Simulation summary

Within HSE06@PBE, a sheet of 3R-WS2 [R3m] (1 layer) is found to have an ionization potential of 5.86 eV. Measurements on WS2 (R3m) find an ionisation energy of 5.74 eV (film, 1 layer).
Within PBEsol, Zn2TeSe [P-4m2] is found to have a volume of 25.1 Å³/atom.
Neutral antisite tin on the sulfur sublattice (site 2 of 5) in monoclinic Zr₂Sn₂S₇Se [Cm, monoclinic] (24-atom supercell, referenced to the pure elements) was studied in r²SCAN+D3(BJ)-ATM, where its formation energy equals 1.46 eV.
AlInB6P4Sb4 [Cm] was studied in PBE, where its formation energy equals 0.17 eV/atom.
Within r2SCAN, the (11-20) surface of VC [P-6m2] (8.4 Å film) (remark: doubtful: it includes the strain energy of another functional's geometry) is found to have a surface energy of 2.89 J/m2. In experiments on VC (Fm-3m), the mean surface energy is 1.35 J/m².
Within PBE, monoclinic AuCu₂Sn₃ [Cm, monoclinic] is found to have a lattice constant a of 12.85 Å, a lattice constant b of 4.289 Å, a lattice constant c of 9.101 Å and a β of the conventional cell of 90.27 °.
An ultrathin sheet of monoclinic BiSbSe₂Te [C2/m, monoclinic] (number of layers: 2) was studied in vdW-DF-cx, where its hole mass (harmonic mean over directions) equals 0.311 m_e.
TaCuAl [Amm2] was studied in r2SCAN, where its lattice constant a equals 8.029 Å, its lattice constant b equals 5.032 Å and its lattice constant c equals 8.523 Å.
The (112̄0) facet of trigonal WMoN₂ [P3m1, trigonal] (5.8 Å slab) was studied in PBEsol, where its mean distance to the nearest neighbour equals 1.955 Å, its distance between the film's outermost nuclei equals 4.652 Å and its shortest distance between two atoms equals 1.916 Å.
Within r2SCAN, the (010) facet of calcium carbide-II [C2/c, monoclinic] (6.1 Å slab) is found to have an ionization potential of 5.14 eV.
Within LDA (VWN), K2TaNbO6 [I4mm] (remark: doubtful: it includes the strain energy of another functional's geometry) is found to have an energy of mixing from KNbO3 and KTaO3 in the P4mm structure of 1.116 meV/atom.
The (100) surface of GdNiSi [P4/nmm] (8.0 Å film) was studied in PET-OMat-S (machine-learned potential), where its surface energy equals 1.10 J/m2.
tetragonal Y₃InP₂N₂ [P4/mmm, tetragonal] was studied in SevenNet-0 (machine-learned potential), where its shear modulus (Hill average) equals 52.06 GPa, its Young's modulus (Hill average) equals 134.4 GPa, its highest zone-centre vibration of the computed cell equals 367.1 cm⁻¹, its Poisson's ratio (Hill average) equals 0.291, its longitudinal speed of sound in a polycrystal equals 5.888 km/s and its transverse speed of sound in a polycrystal equals 3.197 km/s.
Within r2SCAN, Ca2Cl3Br [P-6m2] is found to have a theoretical band gap of 4.55 eV.
Within PBE, neutral antisite cadmium on the tellurium sublattice (next to 4 Cd) in tetragonal Cd₄MnTe₅ [I4̄, tetragonal] (30 atoms/cell) (remark: doubtful: the moment doesn't fit the electron count, so bands are partly filled on this k-mesh) is found to have a net spin moment of the cell of 13.25 μB and a largest spin moment on one atom of 4.001 μB.
A neutral vacancy on the germanium sublattice (site 3 of 7) in monoclinic Ge₇Si₃ [Cm, monoclinic] (30 atoms/cell) was studied in PBE, where its mean outward shift of the defect site's first shell of neighbours equals -0.288 Å and its largest shift of a host atom equals 0.315 Å.
An ultrathin sheet of monoclinic BiSb₃Te₆ [Cm, monoclinic] (1L) was studied in PBE+D3(BJ), where its electron affinity equals 4.22 eV.
InScGaAlO6 [R3] was studied in LDA, where its formation energy equals -2.80 eV/atom.
Within LDA, monoclinic WMo₃Te₂S₆ [Pm, monoclinic] (remark: doubtful) is found to have an electron effective mass of 0.62 m_e.
Within HSE06@PBE, the (112̄0) facet of trigonal MgZnSe₂ [P3m1, trigonal] (6.1 Å slab) is found to have a theoretical band gap of 3.46 eV.
The (10-10) surface of HfZrC2 [R-3m] (4.7 Å film) was studied in PBEsol, where its mean distance to the nearest neighbour equals 2.149 Å, its distance between the film's outermost nuclei equals 3.508 Å and its shortest distance between two atoms equals 2.129 Å.
Within MS2, a chlorine dopant on a selenium site (site 1 of 3) in rhombohedral Mg₄SSe₃ [R3m, rhombohedral] (1 out of 12) (remark: doubtful: it includes the strain energy of another functional's geometry) is found to have a substitution energy of 1.60 eV.
Within vdW-DF2, the (110) facet of cubic titanium carbide (9.2 Å slab) is found to have a density of states within about 0.2 eV of the Fermi level of 0.393 states/eV per atom.
An antimony dopant on a selenium site (site 3 of 3) in trigonal InGa₃Se₃S [P3m1, trigonal] (1 out of 12) was studied in HSE06, where its theoretical gap between filled and empty levels equals 0.000 eV.